DFT results

1. Pt4SSe7 (#156): r²SCAN+D3(BJ) density 9.089 g/cm³, ⟨dNN⟩ 2.474 Å, unit-cell parameter a 7.407 Å, length of lattice vector c 5.249 Å, average distance between S and its 3 nearest neighbours 2.412 Å, average distance between Se and its 3 nearest neighbours 2.509 Å
2. Ti4MoAl (P4/mmm): r²SCAN density 5.317 g/cm³, ⟨dNN⟩ 2.748 Å, unit-cell parameter a 3.187 Å, length of lattice vector c 9.667 Å, mean distance between the titanium site and the 14 closest atoms 2.958 Å
3. CoMn (#221): r²SCAN density 8.245 g/cm³, ⟨dNN⟩ 2.460 Å, unit-cell parameter a 2.841 Å, mean distance between the cobalt site and the 8 closest atoms 2.460 Å
4. RbSbZn (#187): r²SCAN density 4.464 g/cm³, ⟨dNN⟩ 3.036 Å, unit-cell parameter a 4.543 Å, length of lattice vector c 5.674 Å, mean distance between the antimony site and the 3 closest atoms 2.623 Å
5. AlMo2Ni (#65): r²SCAN density 8.207 g/cm³, ⟨dNN⟩ 2.548 Å, unit-cell parameter a 5.096 Å, b-axis length 8.316 Å, length of lattice vector c 2.650 Å, mean distance between the aluminum site and the 12 closest atoms 2.717 Å
6. As4Cd2SiSn (#82): r²SCAN density 5.334 g/cm³, ⟨dNN⟩ 2.472 Å, unit-cell parameter a 6.027 Å, length of lattice vector c 11.51 Å, average distance between Si and its 4 nearest neighbours 2.367 Å, average distance between Sn and its 4 nearest neighbours 2.622 Å
7. C3InLuN6 (#146): r²SCAN density 4.236 g/cm³, ⟨dNN⟩ 1.409 Å, unit-cell parameter a 6.173 Å, length of lattice vector c 14.61 Å, average distance between Lu and its 6 nearest neighbours 2.308 Å, average distance between In and its 6 nearest neighbours 2.262 Å
8. HfZrTiTeS5 (P1): r²SCAN+D3(BJ) density 4.798 g/cm³, ⟨dNN⟩ 2.502 Å, unit-cell parameter a 6.276 Å, b-axis length 6.279 Å, length of lattice vector c 7.093 Å, average distance between S and its 3 nearest neighbours 2.510 Å
9. BeS (P4/nmm): r²SCAN+D3(BJ) density 2.163 g/cm³, ⟨dNN⟩ 2.115 Å, unit-cell parameter a 3.475 Å, length of lattice vector c 5.225 Å, mean distance between the sulfur site and the 4 closest atoms 2.115 Å; vs observed: BeS (ZnS type, F-43m): density = 2.36 g/cm³
10. Sr3CaSb4N4 (Cm): r²SCAN density 5.026 g/cm³, ⟨dNN⟩ 2.172 Å, unit-cell parameter a 10.67 Å, b-axis length 8.790 Å, length of lattice vector c 7.657 Å, conventional unit-cell parameter β 128.9 °
11. Ta3Ti2 (#12): r²SCAN density 11.98 g/cm³, ⟨dNN⟩ 2.801 Å, unit-cell parameter a 13.44 Å, b-axis length 4.660 Å, length of lattice vector c 2.840 Å, conventional unit-cell parameter β 95.71 °
12. Au2TaTi3 (#38): r²SCAN density 11.65 g/cm³, ⟨dNN⟩ 2.856 Å, unit-cell parameter a 4.098 Å, b-axis length 4.104 Å, length of lattice vector c 12.17 Å, mean distance between the titanium site and the 14 closest atoms 3.053 Å
13. Mg5S4Te (#160): r²SCAN density 2.542 g/cm³, ⟨dNN⟩ 2.479 Å, unit-cell parameter a 4.114 Å, length of lattice vector c 50.44 Å, mean distance between the magnesium site and the 4 closest atoms 2.525 Å
14. O3-type CoNaO2: GGA-PBEsol density 5.099 g/cm³, ⟨dNN⟩ 2.023 Å, unit-cell parameter a 2.891 Å, length of lattice vector c 15.38 Å, mean distance between the cobalt site and the 6 closest atoms 1.925 Å; vs observed: a = 2.889, c = 15.609 Å (O3 three-layer trigonal, single crystal, hexagonal setting, single-crystal diffraction)
15. CuNbGe (I4/mmm): r²SCAN density 8.595 g/cm³, ⟨dNN⟩ 2.532 Å, unit-cell parameter a 3.642 Å, length of lattice vector c 13.34 Å, mean distance between the niobium site and the 9 closest atoms 2.798 Å
16. AgCuHf2 (#123): r²SCAN density 12.23 g/cm³, ⟨dNN⟩ 2.845 Å, unit-cell parameter a 3.032 Å, length of lattice vector c 7.799 Å, mean distance between the silver site and the 14 closest atoms 3.144 Å
17. BrCl2K (#166): HSE density 1.917 g/cm³, ⟨dNN⟩ 2.593 Å, unit-cell parameter a 5.065 Å, length of lattice vector c 22.21 Å, mean Br NN distance 2.389 Å, mean Cl NN distance 2.389 Å
18. AsAuCaSr (#216): r²SCAN density 6.462 g/cm³, ⟨dNN⟩ 3.219 Å, unit-cell parameter a 7.433 Å, mean distance between the arsenic site and the 8 closest atoms 3.219 Å
19. CrVO4-type InO4P (#63): r²SCAN density 4.774 g/cm³, ⟨dNN⟩ 1.624 Å, unit-cell parameter a 5.334 Å, b-axis length 8.025 Å, length of lattice vector c 6.818 Å, mean distance between the phosphorus site and the 4 closest atoms 1.538 Å; vs observed: density = 4.9 g/cm³ (orthorhombic, 298 K), a = 5.308, b = 7.851, c = 6.767 Å (diffraction, on the paper's own axes)
20. Cu4HfPt (#216): r²SCAN density 13.12 g/cm³, ⟨dNN⟩ 2.545 Å, unit-cell parameter a 6.824 Å, mean distance between the copper site and the 6 closest atoms 2.413 Å
21. AlB4P4Sb (#44): r²SCAN density 3.623 g/cm³, ⟨dNN⟩ 2.066 Å, unit-cell parameter a 3.410 Å, b-axis length 3.414 Å, length of lattice vector c 24.87 Å, mean distance between the aluminum site and the 4 closest atoms 2.299 Å
22. La2PtRu3 (#166): GGA-PBEsol density 11.59 g/cm³, ⟨dNN⟩ 2.823 Å, unit-cell parameter a 5.296 Å, length of lattice vector c 13.73 Å, mean distance between the platinum site and the 6 closest atoms 2.752 Å
23. AgCaClTe (#166): HSE06+D3 density 4.904 g/cm³, ⟨dNN⟩ 2.835 Å, unit-cell parameter a 4.551 Å, length of lattice vector c 35.23 Å, mean distance between the tellurium site and the 7 closest atoms 3.007 Å
24. MgWO4 (I41/a): HSE density 6.862 g/cm³, ⟨dNN⟩ 1.855 Å, unit-cell parameter a 4.928 Å, length of lattice vector c 10.85 Å, mean distance between the magnesium site and the 8 closest atoms 2.269 Å; vs observed: MgWO4 (P2/c): density = 6.89 g/cm³